Calculations on K2MgP (space group #129) with r2SCAN+rVV10 yield an atomic volume of 35.0 Å³ per atom.
With r2SCAN+rVV10, we obtain for BeThO3 (space group #11) an atomic volume of 12.2 Å³ per atom.
With r2SCAN+rVV10, we obtain for Li2PdH4 (space group #64) an atomic volume of 9.0 Å³ per atom.
With DFT-r2SCAN, we obtain for Li2O2 (space group #148) an atomic volume of 10.8 Å³ per atom. When Li2O2 (P63/mmc) is measured, the volume is 8.47 Å³/atom (diffraction).
With DFT-r2SCAN, we obtain for FeRuP8 (space group #5) an atomic volume of 15.3 Å³ per atom.
With DFT-r2SCAN, we obtain for KLiSiS3 (space group #14) an atomic volume of 24.9 Å³ per atom.
With DFT-r2SCAN, we obtain for KGeClF2 (space group #11) an atomic volume of 22.2 Å³ per atom.
With r2SCAN+rVV10, we obtain for CsAgH2 (space group #140) an atomic volume of 22.0 Å³ per atom.
With r2SCANh, we obtain for Zn4Al4Mo3O16 (space group #186) an atomic volume of 10.1 Å³ per atom.
Calculations on Cs3Sn2Br9 (space group #156) with r2SCAN+rVV10 yield an atomic volume of 35.9 Å³ per atom.
With DFT-r2SCAN, we obtain for Li3Ir (space group #225) an atomic volume of 13.0 Å³ per atom.
With r2SCAN+rVV10, we obtain for BaV2O6 (space group #12) an atomic volume of 12.6 Å³ per atom.